Simulation summary

TaWMo2N4 (P-3m1, no. 164) (under an applied pressure of 12 GPa) was studied in DFT (LDA), where its average volume per atom equals 9.6 Å³/atom. Within DFT-PBEsol, rhombohedral Ca3SiO5 (R3m, no. 160) (under biaxial strain of -2.4% in the (10-10) plane) is found to have an average volume per atom of 13.1 Å³/atom. Experimentally, unstrained Ca3SiO5 (R3m) has a volume of 13.10 Å³/atom (diffraction). TaVNbRu (P4mm, no. 99) was studied in DFT-PBEsol, where its average volume per atom equals 15.4 Å³/atom. CrF3 (R-3c) was studied in HISS, where its average volume per atom equals 12.3 Å³/atom.